SnIn2CaO6 (R-3)
functional: r2SCAN
G_Hill: 57.47 GPa
Young's modulus E in the Hill approximation: 145.2 GPa
C11: 265.4 GPa
C12: 101.5 GPa
C13: 44.04 GPa

RhFe7Re4Si4 (P-43m)
functional: MACE-MPA-0 (machine-learned potential)
formation energy: -0.01 eV atom⁻¹

ZnCaBaP2 (Cmc21)
functional: SG4
hole conductivity effective mass (directional harmonic mean): 0.733 mₑ

InCd2Sc3 (P4/mmm)
functional: PBEsol
bulk modulus B: 76 GPa

Fe3Al (Fm-3m), +1.5% uniaxial strain along [110]
functional: LDA
DOS near E_F (about ±0.2 eV): 1.167 states/eV per atom
average Fermi velocity: 1.851 10⁵ m/s
near-E_F spin polarization: 7.41 %
maximum site-projected spin moment: 2.187 μ_B
magnetocrystalline anisotropy K per atom (K > 0 for an easy axis): 0.011 meV atom⁻¹
magnetocrystalline anisotropy energy density (positive for an easy axis): 0.157 MJ/m³
measured: unstrained Fe3Al (D03, Fm-3m): magnetic anisotropy constant -0.008 MJ/m³ (300 K, ordered); unstrained Fe3Al (Fm-3m): ordered moment 1.5 μB (for Fe)

FeLuSi (I4/mmm)
functional: r2SCAN
remark: doubtful: it relaxed to a cell whose proportions differ from the given one's by over 8%
bulk modulus B: 110 GPa

Pt2TiSSe5 (P3m1)
functional: SCAN+rVV10
remark: doubtful: it includes the strain energy of another functional's geometry
formation energy: -0.76 eV atom⁻¹

hexagonal Cr2N, at a pressure of 16 GPa
functional: LAK
DOS near E_F (about ±0.2 eV): 0.971 states/eV per atom

SiO2 (P21)
functional: DD-RSH-CAM
calculated smallest valence-to-conduction band gap at the same k-point: 10.80 eV
measured: SiO2 (P42/mnm): optical gap 8.75 eV (single crystal, 290 K, optical absorption threshold)

In5Ni2Zr (I4/mmm)
functional: PBEsol
formation energy: -0.23 eV atom⁻¹

In2Rh (Fm-3m)
functional: HSE06
DOS near E_F (about ±0.2 eV): 0.424 states/eV per atom
average Fermi velocity: 10.55 10⁵ m/s
G_Hill: 31.93 GPa
Young's modulus E in the Hill approximation: 86.99 GPa
C11: 148.7 GPa
C12: 83.72 GPa

Sn2PdSr (Cmcm)
functional: r2SCAN
V/N: 26.3 Å^3/atom

GeSn2Zn3O6 (P4mm), at a pressure of 2 GPa
functional: LDA
electron effective mass m*: 0.68 mₑ

SnS (P21/m)
functional: M06-SX
calculated energy gap: 1.14 eV
measured: SnS (orthorhombic (GeS-type, Pnma)): band gap 1.16 eV (single crystal, 20 K, x-polarised optical absorption)

C7H7NO2Se4 (P21/c), on the lattice of C7H7NO2S4
functional: r²SCAN+D3(BJ)
average nearest-neighbor distance: 1.283 Å
mean Se-site bond distance (CN = 2): 1.888 Å

Ta2Ru4CoNi (P4/mmm), -1% uniaxial strain along [001]
functional: r²SCAN+rVV10
DOS near E_F (about ±0.2 eV): 0.960 states/eV per atom

ZrTeSe4 (C2/m), +1.5% equibiaxial strain in (100)
functional: v2-sregTM
electron effective mass m*: 0.16 mₑ

AlZn3La (I4mm), under uniaxial strain of +0.8% in the [110] direction
functional: PBEsol
V/N: 19.2 Å^3/atom

Au2Pd6Re (C2/m)
functional: LDA
DOS near E_F (about ±0.2 eV): 1.161 states/eV per atom

Bi4As2Se3 (P-3m1), under uniaxial strain of -0.75% in the [1-100] direction
functional: HSE06+D3
calculated energy gap: 0.75 eV

NaScAsH (P63mc)
functional: PBEsol
calculated energy gap: 0.46 eV

GeSn11 (P31m), +4.5% [0001]/[1-100] shear strain
functional: GFN1-xTB (tight binding)
strain energy per atom: 3.567 meV atom⁻¹
shear component of the stress tensor: 0.752 GPa

LiNbO3-type MgTiO3 (R3c)
functional: PBEsol
hole conductivity effective mass (directional harmonic mean): 1.872 mₑ

NaBaCdSb (F-43m)
functional: PBEsol
remark: doubtful
hole conductivity effective mass (directional harmonic mean): 0.696 mₑ

Pd8Ta (I4/mmm)
functional: LDA
DOS near E_F (about ±0.2 eV): 0.771 states/eV per atom

YTaO4 (Cmc21), +3% uniaxial strain along [001], other dimensions held
functional: PBEsol
calculated energy gap: 3.50 eV
measured: unstrained YTaO4 (phase not stated): optical gap 5.0 eV (luminescence excitation spectrum)

CaCu2Ga (R-3m), on the lattice of CaCu2Al
functional: r²SCAN+D4
DOS near E_F (about ±0.2 eV): 0.390 states/eV per atom
average Fermi velocity: 7.661 10⁵ m/s

ordered PbS0.5Te0.5 (Cmmm)
functional: WC
remark: doubtful: it includes the strain energy of another functional's geometry
energy relative to the I41/amd ordering: -27.80 meV atom⁻¹

SnCr2NiO6 (R3)
functional: SCAN0
maximum site-projected spin moment: 2.917 μ_B

BiTiPbNaO6 (F-43m)
functional: r2SCAN
remark: doubtful
hole conductivity effective mass (directional harmonic mean): 1.618 mₑ

Ga2Mo (P6222), -1.5% equibiaxial strain in (0001)
functional: r2SCAN
cell parameter a: 5.224 Å
c-axis length: 13.27 Å
crystallographic density D_x: 7.476 g/cm³
average nearest-neighbor distance: 2.632 Å
shortest bond length from Ga to its first coordination sphere: 2.639 Å
maximum first-shell bond length around gallium: 3.077 Å

HgTeSe2 (C2/m)
functional: sX-LDA
calculated energy gap: 0.41 eV